Computed values

formula	symmetry	case	measured	functional	remark	result
Sr2CuO3	Immm	-	volume = 14.54 Å³/atom (diffraction)	MACE-MPA-0 (machine-learned potential)	-	volume 15 A^3/atom
In₅Ga₂P₂As₅	Imm2, No. 44	neutral vacancy on the Ga sublattice, 28-atom cell, chemical potentials of the pure elements	-	SevenNet-l3i5+D3(BJ) (machine-learned potential)	-	formation enthalpy 2.4 eV
Cs₂HgSnTe₄ (cesium mercury tin telluride)	I4̄2m, No. 121	Au replacing Hg, sublattice concentration 1/4	-	rMS-RPBEl	doubtful: it includes the strain energy of another functional's geometry	ΔE_sub 1.0 eV
TaNb5As2P4	P1	neutral P vacancy (site 3 of 4), 48-atom cell	-	HSE06	-	calculated energy gap between occupied and unoccupied states 0.000 eV
L21 NdCu₂In	-	-	-	r2SCAN	-	electronic DOS in a window of about ±0.2 eV centered on the Fermi energy 2.060 states/eV per atom; Fermi-surface average of vF 1.424 10⁵ m/s; spin polarization near the Fermi level 68.79 %; maximum site-projected spin moment 2.978 μB
GaSb (gallium antimonide)	R3̄m, No. 166	(0001) surface plane, thickness t = 14.2 Å	-	r²SCAN+SOC	doubtful: it includes the strain energy of another functional's geometry	surface energy σ 0.7 J/m^2
Y6P3TeSe2	P-1	Br substituting for Se, 1 in 6	-	PBEsol	-	ΔE_sub 0.9 eV
HgTeSe₂	C2/m, No. 12	-	-	LDA	doubtful: it includes the strain energy of another functional's geometry	heat of formation -0.1 eV/atom
TiMoAl₂ intermetallic	Imm2, No. 44	-	-	LDA	-	calculated bandgap energy 0.0 eV
BaCaZn2Sn2	P-3m1	(11-20) surface, 9.3 Å film	-	PBEsol	-	nearest-neighbor distance averaged over all atoms 2.864 Å; film thickness measured between the outermost atomic centers 7.332 Å; minimum distance between any two atoms 2.653 Å
Cu3Au-type CrPt₃(311) surface	-	thickness t = 7.0 Å	-	vdW-DF-cx	-	total magnetic moment per atom 0.7 μB per atom
D03 Fe₃Al	-	Cu replacing Fe (next to 8 Fe), sublattice concentration 1/24	-	PBEsol	-	ΔE_sub 0.6 eV
Cs₂GeI₄(100) surface	I4/mmm, No. 139	thickness t = 11.6 Å	-	HSE06	-	CBM depth below vacuum 3.4 eV
La₂PtGe₃ (lanthanum platinum germanide)	Pmm2, No. 25	Sr replacing La (next to 8 Ge and 4 Pt), sublattice concentration 1/8	-	HSE06	-	ΔE_sub 0.9 eV
ordered Hf₀.₇₅Ti₀.₂₅N	C2/m, No. 12	neutral vacancy on the N sublattice (site 4 of 5), 48-atom cell, chemical potentials of the pure elements	-	PET-OMat-S (machine-learned potential)	-	formation enthalpy 3.4 eV
Hf₂PtAl₂ intermetallic	P4/mbm, No. 127	-	-	r2SCAN	-	unit-cell parameter a 6.429 Å; cell parameter along the c axis 4.290 Å
Zr6PdBi2	P31m	Sn substituting for Bi, 1 in 6	-	HSE06	-	electronic DOS in a window of about ±0.4 eV centered on the Fermi energy 0.538 states/eV per atom
PtNiGe₂ (platinum nickel germanide)	P2₁/m, No. 11	(010) surface plane, thickness t = 7.2 Å	-	PBEsol	-	surface energy σ 1.5 J/m^2
Sr₂Ga₃ intermetallic	Cmcm, No. 63	-	-	HSE06	-	electronic DOS in a window of about ±0.2 eV centered on the Fermi energy 0.428 states/eV per atom
Cs3K2AuAs2	R-3m	(11-20) surface, 6.0 Å film	-	PBEsol	doubtful: the gap is so narrow that the bands may be crossed or inverted	calculated Eg^dir 0.176 eV
Be₂SnSiP₄(100) surface	I4̄, No. 82	thickness t = 5.2 Å	-	PET-OMat-S+D3(BJ) (machine-learned potential)	-	surface energy σ 1.2 J/m^2
CuAl3As2Se2	P-4m2	P substituting for As, 1 in 8	-	evGW0@r²SCAN	-	calculated widest band gap in the vicinity of the Fermi level 1.571 eV; calculated energy gap between occupied and unoccupied states 1.571 eV
Nb₄MoGe₃ (niobium molybdenum germanide)	I4/mcm, No. 140	(101) surface plane, thickness t = 11.3 Å	-	r2SCAN	-	nearest-neighbor distance averaged over all atoms 2.633 Å; film thickness measured between the outermost atomic centers 9.967 Å; minimum distance between any two atoms 2.531 Å
Pd₂NiSb₆ (palladium nickel antimonide)	P3̄1m, No. 162	(101̄0) surface plane, thickness t = 11.4 Å	-	r2SCAN	-	WF 4.7 eV
CoAgAl₂ intermetallic	P3̄m1, No. 164	(101̄0) surface plane, thickness t = 9.8 Å	-	r2SCAN	-	surface energy σ 1.0 J/m^2
Cu₂CdSiTe₄	Pmn2₁, No. 31	-	-	r2SCAN	-	heat of formation -0.2 eV/atom
CaMnGe₂O₇	C2, No. 5	-	-	HSE06	-	unit-cell parameter a 6.784 Å; lattice parameter b 8.272 Å; cell parameter along the c axis 4.694 Å
SrHN(110) surface	I4mm, No. 107	thickness t = 10.6 Å	-	rev-vdW-DF2	-	calculated Eg^dir 0.727 eV
orthorhombic LaTiO₃	-	Cd replacing La, 25% Cd-doped	-	rev-vdW-DF2	-	electronic DOS in a window of about ±0.4 eV centered on the Fermi energy 0.438 states/eV per atom
Ca₃CrN₃ (calcium chromium nitride)	Cmcm, No. 63	neutral vacancy on the Cr sublattice, 28-atom cell, chemical potentials of the pure elements	-	r2SCAN	-	formation enthalpy 4.3 eV
HfZrTi₂C₂N₂	C2/m, No. 12	-	-	PET-OMat-S (machine-learned potential)	-	volume 11 A^3/atom
Ti₆In₂N (titanium indium nitride)	P4/mmm, No. 123	-	-	r2SCAN	-	unit-cell parameter a 4.167 Å; cell parameter along the c axis 8.339 Å